Simulation summary

With r²SCAN, we obtain for corundum-type titanium(III) oxide an energy of formation of -3.16 eV/atom. In the lab, it shows a formation enthalpy of -1516.5 kJ/mol, or -3.1435 eV/atom. Calculations on CdInPTe (R3m) with r2SCAN+rVV10 yield an energy of formation of -0.37 eV/atom. Calculations on Pd5RhTe4 (P1, #1) with r²SCAN yield an energy of formation of -0.35 eV/atom. With r2SCAN+rVV10, we obtain for La2O2(CN2) (lanthanum dioxymonocyanamide) (P-3m1, #164) an energy of formation of -2.37 eV/atom. Calculations on Fe2GaSb (P-6m2) with r²SCAN yield an energy of formation of 0.16 eV/atom. With r²SCAN, we obtain for ScTaGe (I4/mmm, #139) an energy of formation of -0.64 eV/atom. With r²SCAN, we obtain for VNiPt2 (I4/mmm, #139) an energy of formation of -0.47 eV/atom. With r²SCAN, we obtain for Cu2PdPtO4 (Pnnm) an energy of formation of -0.70 eV/atom. Calculations on BaMgIn (P4/nmm, #129) with r²SCAN yield an energy of formation of -0.44 eV/atom. With r2SCAN+rVV10, we obtain for HgF2·H2O (P2_1/c, #14) an energy of formation of -1.34 eV/atom. With r²SCAN, we obtain for CaY7B16 (P6/mmm) an energy of formation of -0.57 eV/atom. Calculations on YFe3GaB (P6/mmm, #191) with r²SCAN yield an energy of formation of -0.28 eV/atom. Calculations on Ca4Fe14O25 (R32, #155) with r2SCAN+U yield an energy of formation of -2.00 eV/atom. With r²SCAN, we obtain for Ba3Y2Si3O12 (Ia-3d, #230) an energy of formation of -3.34 eV/atom. With r²SCAN, we obtain for SrYSc2Si2S2 (Pmmn, #59) an energy of formation of -1.57 eV/atom. With r²SCAN, we obtain for α-BaZn2As2 an energy of formation of -0.82 eV/atom. With HSE, we obtain for Sr3Y(BO3)3 (BOYS) (R-3, #148) an energy of formation of -3.04 eV/atom. With r2SCAN+U, we obtain for Sr2ScV2O9 (P2_1/m, #11) an energy of formation of -2.93 eV/atom. Calculations on Ce2IrAg (P2_1/m, #11) with r²SCAN yield an energy of formation of -0.52 eV/atom. Calculations on BaAl2Te4 (P2/m, #10) with r2SCAN+rVV10 yield an energy of formation of -1.05 eV/atom. With r²SCAN, we obtain for HoBeGe (P6_3/mmc, #194) an energy of formation of -0.75 eV/atom. With r²SCAN, we obtain for Nb3Sn (niobium-tin) (P4/mmm, #123) an energy of formation of -0.08 eV/atom. Experimentally, NbSn0.3333 (alloy, Pm-3n) has a formation enthalpy of -0.1678 eV/atom (298 K, Knudsen effusion mass spectrometry at high temperature). Calculations on LiBaSnTaO6 (R3) with r²SCAN yield an energy of formation of -2.63 eV/atom. With r2SCAN+rVV10, we obtain for Nb3SeS3 (Cm, #8) an energy of formation of -1.18 eV/atom. With r2SCAN+rVV10, we obtain for B-tantalum pentoxide an energy of formation of -3.13 eV/atom. Experiment gives Ta2O5 (phase not stated) a formation enthalpy of -2090 kJ/mol (298 K). With r²SCAN, we obtain for Zr7Nb6N15 (C2/m, #12) an energy of formation of -1.48 eV/atom. With r2SCAN+rVV10, we obtain for Li3Ga2O3(BO3) (Cmc2_1, #36) an energy of formation of -2.33 eV/atom. Calculations on Ba5Ag2(TeO6)(PO4)2 (R-3m, #166) with r²SCAN yield an energy of formation of -2.47 eV/atom. Calculations on Ge4As2Te7 (R3m) with rev-vdW-DF2 yield an energy of formation of -0.03 eV/atom. With r²SCAN, we obtain for ScZrCu2As3 (P6_3mc, #186) an energy of formation of -0.85 eV/atom. With r²SCAN, we obtain for NiCo3Sn6Te6 (P1, #1) an energy of formation of -0.21 eV/atom. With r2SCAN+D4, we obtain for BiSbO3 (P4/nmm, #129) an energy of formation of -1.29 eV/atom.